HSE06 hybrid DFT gives WO3 (Pnma, No. 62) an atomic volume of 14.5 A^3/atom. Experimentally, WO3 (P21/c) has a volume of 13.24 Å³/atom (diffraction). r²SCAN+U predicts that ordered CaHf0.5Ti0.5O3 (P2_1/c, No. 14) has an atomic volume of 11.9 A^3/atom. r²SCAN+rVV10 gives La2O2Te (I4/mmm, No. 139) an atomic volume of 22.1 A^3/atom. In experiments on La2O2Te (I4/mmm), the volume is 22.13 Å³/atom (diffraction). rev-vdW-DF2 predicts that Ge3As2Te6 (Cm, No. 8) has an atomic volume of 28.6 A^3/atom.